* K1 O12 Se2 V3 (#173): r2SCAN+rVV10 volume 13.5 Å³ per atom [experiment: volume = 13.91 Å³/atom (298 K, diffraction)]
* Ga4 Lu2 Zr3 (#63): r²SCAN volume 20.4 Å³ per atom
* LiLu2Cl6 (C2/m): r²SCAN volume 24.3 Å³ per atom
* Co6 Fe3 Pr2 Si9 (#139): r²SCAN volume 12.9 Å³ per atom
* BiOBr (Pnma): r2SCAN+rVV10 volume 21.7 Å³ per atom [experiment: BiOBr (P4/nmm): volume = 20.64 Å³/atom (diffraction)]
* La2 Pt1 (#140), NM calculation: r²SCAN volume 29.6 Å³ per atom
* ilmenite-type ZnGeO3 (R-3): r²SCAN volume 9.9 Å³ per atom
* Li2 Mo1 O4 (#31): PBE volume 14.1 Å³ per atom [experiment: Li2 Mo1 O4 (R-3): volume = 13.49 Å³/atom (150 K, diffraction)]
* Co7 Si6 U4 (#229): r²SCAN volume 15.3 Å³ per atom
* HfWRe (Imma): r²SCAN volume 17.6 Å³ per atom
* Mn3 Ni4 O12 Y1 (#204): r²SCAN volume 9.4 Å³ per atom
* Sc2Ni2GeTe (R3m): r²SCAN volume 17.7 Å³ per atom